Computed values

ordered ZnS$_{0.75}$Te$_{0.25}$ (R3m, no. 160), ε_[0001] = -4.5%, uniaxial; DFT-PBEsol; strain energy per atom: 14.80 meV atom⁻¹; σ$_{uniaxial}$ (tensile > 0): -4.849 GPa
Al$_3$B$_3$P$_2$Sb$_4$ (P3m1, no. 156); DFT-HSE06; density of states N(E) averaged over approximately E$_F$ ± 0.4 eV: 0.267 states/eV per atom
Cu$_3$Nb$_4$ (P6/mmm, no. 191); DFT-HSE06 (remark: without LO-TO splitting); maximum zone-center phonon frequency (no LO-TO splitting): 282 cm^-1
BrFTl$_2$ (R$\bar{3}$m, no. 166); SG4; directionally averaged hole effective mass (harmonic mean): 0.321 m_0; Voigt–Reuss–Hill shear modulus: 7.12 GPa; Hill Young's modulus E$_H$: 19.62 GPa; c$_{11}$: 35.27 GPa; c$_{12}$: 22.44 GPa
C$_8$Lu (P6/mmm, no. 191); DFT-r2SCAN; density ρ: 5.022 g/cc; average nearest-neighbor distance ⟨d$_{NN}$⟩: 1.552 Å; a-axis lattice constant: 4.999 Å; unit-cell parameter c: 4.141 Å; average distance from the Lu site to its 12 nearest neighbors: 2.532 Å
CuFeInTi (F$\bar{4}$3m, no. 216); DFT-r2SCAN (remark: not the ground state; doubtful); density of states N(E) averaged over approximately E$_F$ ± 0.2 eV: 0.502 states/eV per atom; mean Fermi speed: 4.190 10⁵ m/s; spin polarization near the Fermi level: 2.94 %; largest on-site spin moment: 2.487 μB
ordered AgCl$_{0.75}$Br$_{0.25}$ (I$\bar{4}$2m, no. 121), ε_[001] = -0.75%, uniaxial; DFT (LDA); computed min. direct gap: 0.890 eV
ordered Hf$_{0.75}$Zr$_{0.25}$B (Cm, no. 8); DFT-PBEsol; E$_f$: -0.76 eV per atom
CrCu$_2$Pd (P4/mmm, no. 123); HSE12; lowest zone-center optical phonon frequency (negative if imaginary): 140.3 cm^-1
Mo$_2$Ni$_9$Ti (Fmmm, no. 69); DFT-r2SCAN (remark: without LO-TO splitting); maximum zone-center phonon frequency (no LO-TO splitting): 279 cm^-1
CsMgRbSe$_2$ (I$\bar{4}$m2, no. 119); r2SCAN+rVV10; volume: 36.7 Å³ per atom
Mg$_3$Pt$_2$Rh (P4/mmm, no. 123); TPSS; computed band gap: 0.00 eV
AgSe$_4$Sr$_2$Y (P2/m, no. 10), pressurized to 4 GPa; DFT-r2SCAN; static k value: 14.1
monoclinic yttria, under +1.12% shear between [100] and [010]; DFT-HSE06; computed band gap: 5.60 eV; vs experimental value: unstrained Y2O3 (Ia-3): band gap 5.6 eV (approximate value)
CN$_3$Nb$_2$Ta$_2$ (P3m1, no. 156); DFT-PBEsol; bulk modulus K: 331 GPa
CoCuSn$_2$ (P$\bar{3}$m1, no. 164); DFT-HSE06; volume: 17.6 Å³ per atom
AsBa$_2$I (R$\bar{3}$m, no. 166); DFT-PBEsol; m$_e$*: 0.41 m_0
CaSe$_4$TeZn$_4$ (Imm2, no. 44), under +4.5% shear between [100] and [010]; PET-OMat-S (machine-learned potential); strain energy per atom: 1.935 meV atom⁻¹; shear stress τ: 0.496 GPa
AgBaBiSr (F$\bar{4}$3m, no. 216), pressurized to 6 GPa; DFT-r2SCAN; lowest zone-center optical phonon frequency (negative if imaginary): 68.26 cm^-1
AuNaORb$_2$ (P4/mmm, no. 123); DFT-PBEsol; lowest zone-center optical phonon frequency (negative if imaginary): 19.04 cm^-1
O$_2$TeZn$_3$ (Cmc2$_1$, no. 36); DFT-PBEsol; m$_e$*: 0.11 m_0
NbVW (Imma); DFT-r2SCAN; density of states N(E) averaged over approximately E$_F$ ± 0.2 eV: 0.450 states/eV per atom; free-carrier plasma energy averaged over all directions: 4.334 eV; bulk resistivity × MFP, directional mean: 14.60 10⁻¹⁶ Ω m²
CdO$_2$Te$_3$Zn$_4$ (R3m, no. 160); DFT-r2SCAN; lowest zone-center optical phonon frequency (negative if imaginary): -144.6 cm^-1
LaPRh$_2$Si$_2$ (I4/mmm, no. 139); MACE-MPA-0 (machine-learned potential); volume: 19.4 Å³ per atom
Ag2Cu3Al2 (C2/m); WC; density of states N(E) averaged over approximately E$_F$ ± 0.4 eV: 0.256 states/eV per atom
Sr2OI2 (Ibam), +2% biaxial strain in the (100) plane, other dimensions held; HSEsol+SOC; computed min. direct gap: 3.928 eV
LiO (P-6m2); SG4; volume: 8.2 Å³ per atom; vs experimental value: LiO (P63/mmc): volume 8.37 Å³/atom (diffraction)
ZnSiS3 (R-3); DFT-r2SCAN; density ρ: 3.398 g/cc; average nearest-neighbor distance ⟨d$_{NN}$⟩: 2.266 Å; a-axis lattice constant: 5.969 Å; unit-cell parameter c: 18.02 Å; average distance from the S site to its 3 nearest neighbors: 2.295 Å
CuSe$_2$Y (R$\bar{3}$m, no. 166); DFT-r2SCAN; lowest zone-center optical phonon frequency (negative if imaginary): 60.91 cm^-1; one-third of the trace of the high-frequency dielectric tensor: 5.660; mean long-wavelength refractive index: 2.379; birefringence Δn (n$_e$ − n$_o$): 0.165
Ti4SnGeAs2Te4 (I-42m); rVV10; volume: 21.4 Å³ per atom
β-zirconium monosilicide, ε_[010] = +2.4%, uniaxial; DFT-HSE06; density of states N(E) averaged over approximately E$_F$ ± 0.2 eV: 0.218 states/eV per atom; mean Fermi speed: 6.111 10⁵ m/s; strain energy per atom: 9.903 meV atom⁻¹; σ$_{uniaxial}$ (tensile > 0): 7.322 GPa
ordered InAs$_{0.75}$Sb$_{0.25}$ (P3m1, no. 156); DFT-r2SCAN (remark: without LO-TO splitting); maximum zone-center phonon frequency (no LO-TO splitting): 219 cm^-1